Formula, Symmetry, Method, Result, experiment
trigonal iron(II) bromide (FeBr₂), "P3̄m1, No. 164", r²SCAN0, μ_spin(Fe) 3.69 Bohr magnetons, "ordered moment = 4.4 μB (CdI2-type, for Fe)"
monoclinic Tl₂SnS₃, "C2/m, No. 12", B3LYP, lattice parameter a 25.281 Å; length of lattice vector b 3.963 Å; unit-cell parameter c 7.770 Å; unit cell parameter beta 90.09 deg, -
scheelite-type barium tungstate, -, r²SCAN, optical permittivity ε_opt 3.26, -
monoclinic KSb₅S₈, "Pc, No. 7", r²SCAN0, theoretical E_gap 3.2 eV, optical gap = 1.82 eV (crystalline)